Computed values

HfZr2NbO8 [Amm2] by SevenNet-l3i5 (machine-learned potential) => softest optical mode frequency at q = 0 (negative if unstable) 62.39 cm⁻¹
Sr2NbTiO6 [P4/mmm] by LDA => mean atomic volume 12.0 A^3/atom
YVO3 [Pm-3m] by r2SCAN (remark: not the ground state; doubtful) => mean atomic volume 11.2 A^3/atom; vs measured: YVO3 (Pnma): volume = 11.14 Å³/atom (diffraction)
6H-zinc sulfide [P63mc], uniaxially strained by -4.5% along [0001], zero transverse strain by Stillinger-Weber (force field) => strain-induced change in total energy 21.02 meV per atom, applied uniaxial stress (σ > 0 for tension) -9.494 GPa
CrPtS4 [P2/m], +3% biaxial strain in the (100) plane by rVV10 => mean atomic volume 18.9 A^3/atom
carbon, ultrathin sheet, in-plane uniaxial ε = +2%, ⊥ shortest lattice translation by PBEsol (remark: without LO-TO splitting) => highest Γ-point phonon frequency 1551 cm⁻¹
nickel(II) sulfide [Fm-3m], (001)-plane biaxial strain: -1% by r2SCAN => mean atomic volume 12.8 A^3/atom; vs measured: unstrained NiS (R3m): volume = 14.02 Å³/atom (diffraction)
In4NSb3 [P3m1] by PET-OMat-S (machine-learned potential) => formation energy per atom 0.18 eV atom⁻¹
W2Ag [Fmmm], +1.5% strain applied along the [100] axis by PBE => mean atomic volume 16.6 A^3/atom
SrPbTi2O6 [Fm-3m] by PBE (remark: doubtful: it includes the strain energy of another functional's geometry) => formation energy per atom -2.68 eV atom⁻¹
SrNiBO4 [Ccc2] by r2SCAN => highest spin moment of any atom 1.850 μ_B
NiAg [P-6m2] by r2SCAN => DOS at EF 0.842 states/eV per atom, ⟨vF⟩ 3.472 10⁵ m/s
γ-H2CdO2 by LDA => calculated direct gap Eg,dir 1.596 eV
ordered BaHf0.5Zr0.5Te3 [P-3m1], at a pressure of 3 GPa by PET-OMAD-S (machine-learned potential) => mean atomic volume 30.4 A^3/atom
2H-aluminum phosphide, -3.6% biaxial strain in (11-20), no Poisson relaxation by r2SCAN (remark: without LO-TO splitting) => highest Γ-point phonon frequency 480 cm⁻¹
Cr2PBr2I [Pmm2], +4.5% shear strain between [100] and [001] by LDA => magnetic moment 1.00 Bohr magnetons per atom
CaAl2 [P6/mmm], started as P-3m1 by PBEsol => calculated bandgap 0.00 eV
Ba4Al2TaNbO12 [I4/mmm] by MACE-MPA-0 (machine-learned potential) => G_Hill 94.15 GPa, isotropic Young's modulus in the Voigt–Reuss–Hill (VRH) scheme 232.4 GPa, c11 298.3 GPa, c12 75.57 GPa, c13 98.38 GPa, c33 191.0 GPa
MoAg [P-6m2] by PW91 => formation energy per atom 0.51 eV atom⁻¹
copper gallium sulfide [P4/mmm], -0.8% strain applied along the [001] axis by PBE+D3(BJ) => softest optical mode frequency at q = 0 (negative if unstable) 68.21 cm⁻¹
OsPAs [Pmn21] by r2SCAN => calculated bandgap 0.88 eV
infinite-layer CaCoO2 [P4/mmm] by PBE => density 4.620 g/cc, average nearest-neighbour interatomic distance 2.056 Å, unit-cell edge length a 3.815 Å, c lattice constant 3.236 Å, mean Co-site bond distance (CN = 4) 1.907 Å
ordered Mg0.2Zn0.8Te [R3m] by PBE+D3 => calculated bandgap 1.37 eV
berlinite aluminum phosphate, at a pressure of 20 GPa by RPBE => mh* (harmonic average over directions) 3.175 m_e